Calculated properties

formula  symmetry  system  theory  remark  result  experiment
Ni3FeY4  I4/mmm  -  DFT (PBEsol)  -  lowest optical phonon frequency at Γ (imaginary shown as negative) 54.76 cm⁻¹  -
MnZnB  Cmmm  -  r2SCAN meta-GGA  doubtful  b lattice parameter 16.63 Å  -
CdClI  C2/m  -  r2SCAN+D3(BJ)  -  harmonic average of the effective mass of holes over crystal directions 0.877 m0; G_VRH 7.60 GPa; Hill Young's modulus E_H 20.24 GPa; Poisson's ratio (Hill) 0.331  -
Ca5P8  C2/m  biaxially strained by +2% in the (001) plane, cell otherwise fixed  HSE06 hybrid DFT  -  electron band mass 0.49 m0  -
VW2Se4Te2  P3m1  biaxially strained by -2% in the (0001) plane  HSE06+D3(BJ)  -  largest atomic spin magnetic moment 1.402 Bohr magnetons  -
MnSc4CuSe8  R3m  -  DFT (PBEsol)  -  enthalpy of formation -1.23 eV/atom  -
Ta2FeBa3O9  P-3m1  biaxially strained by +1.5% in the (0001) plane  r2SCAN meta-GGA  -  magnetic moment 0.27 Bohr magnetons per atom  -
Sn2Ru3Nb2  R3m  -  r2SCAN meta-GGA  -  average volume per atom 17.5 Å³ per atom  -
Al9In3N2  P-3m1  -  WC  -  density of states within about 0.4 eV of the Fermi energy 0.345 states/eV per atom  -
HfBa2STe2Se  Immm  -  r2SCAN meta-GGA  -  average volume per atom 32.6 Å³ per atom  -
GaS  R-3m  at 1 GPa  r2SCANh  -  calculated band-gap energy 2.43 eV  GaS (3-layer polytype, R-3m): band gap = 2.55 eV (film, room-temperature photoluminescence)
Ag3NO3Se  R3c  uniaxial strain ε = +0.5% along [1-100]  PET-MAD-S 1.6 (machine-learned potential)  -  strain energy 0.007 meV per atom; longitudinal stress in uniaxial tension (+) or compression (−) 0.075 GPa  -
Ti2VSSe5  P3m1  +3% shear strain between [11-20] and [1-100]  HSE06+D3(BJ)  -  largest atomic spin magnetic moment 1.485 Bohr magnetons  -
Zn3Hg2MgS6  Cm  -  DFT (PBEsol)  -  electron band mass 0.14 m0  -
Co3Pt2Pd2Ni  P-4m2  -  DFT (PBEsol)  -  density of states within about 0.2 eV of the Fermi energy 1.258 states/eV per atom; spin polarization P close to the Fermi level -65.75 %; largest atomic spin magnetic moment 1.875 Bohr magnetons  -
WCoNi6  Fmmm  -  HSE06 hybrid DFT  doubtful  enthalpy of formation 0.03 eV/atom  -